DFT results

| formula | symmetry | system | functional | remark | calculated E_gap [eV] | observed |
|---|---|---|---|---|---|---|
| rhombohedral MgTe | R3m | at 1.5 GPa | HSE06 | - | 3.5 | MgTe (F-43m) at ambient pressure: band gap = 3.67 eV (2 K) |
| cubic Zn3BeS4 | P-43m | -0.8% uniaxial strain along [001] | HSE06 | - | 4.0 | - |
| trigonal CuAcSeO6 | P312 | on the lattice of AcCuTeO6 | AM05+U | - | 0.7 | - |
| rhombohedral Sr3BaO3 | R3m | - | GW (G0W0 from PBE) | - | 0.7 | - |
| monoclinic ordered Si0.5Ge0.375Sn0.125 | Cm | - | revTPSS | - | 0.0 | - |
| tetragonal Ru5Ta | P4/mmm | - | HSEsol+SOC | - | 0.0 | - |
| SnHf2C MAX phase | - | - | HSE06 | - | 0.0 | - |
| cubic AlPdCuZr | F-43m | on the lattice of ZrIrPdAl | PBEsol | - | 0.0 | - |
| tetragonal CdCu2GeS4 | I-42m | - | TASK | - | 1.3 | CdCu2GeS4 (orthorhombic, Pmn21): band gap = 2.05 eV |
| cubic GaSc3N | Pm-3m | - | SCAN | - | 0.0 | - |
| cubic GaAs | - | +3% uniaxial strain along [001] | r²SCANh | - | 1.2 | unstrained GaAs (cubic, F-43m): band gap = 1.42 eV (direct) |
| MgY2Ag | P4mm | - | LAK | - | 0.0 | - |
| orthorhombic Al4AuRhY2 | Amm2 | - | HSE06 | - | 0.0 | - |
| Zn2OS | I-42d | - | HSE06 | - | 2.5 | ZnO0.5S0.5 (alloy): band gap = 2.6 eV (film) |
| rhombohedral ordered Hg0.4Mg0.6S | R3m | - | HSE06 | - | 1.9 | - |
| InAl4P3Bi2 | R3m | - | AK13 | - | 0.7 | - |
| monoclinic ordered Na0.5Li0.5MgI3 | Cm | - | PBEsol | - | 3.2 | - |
| hexagonal GaTi2N | P63/mmc | - | PBEsol+SOC | - | 0.0 | - |
| tetragonal WMnSr2O6 | I4/m | - | HSE06 | not the ground state | 2.4 | - |
| tetragonal AgCa5 | P4/mmm | - | r²SCAN+SOC | - | 0.0 | - |
| rhombohedral SnHgPb2Te4 | R3m | - | PBEsol | - | 0.0 | - |
| hexagonal ordered RbZnP0.5As0.5 | P-6m2 | on the lattice of K2Zn2PAs | M06-SX | - | 1.5 | - |
| rhombohedral KSbTe2 | R-3m | - | M06-SX | - | 1.4 | - |
| tetragonal ordered Hg0.2Zn0.8Te0.8S0.2 | I-4 | - | DSH | - | 2.0 | - |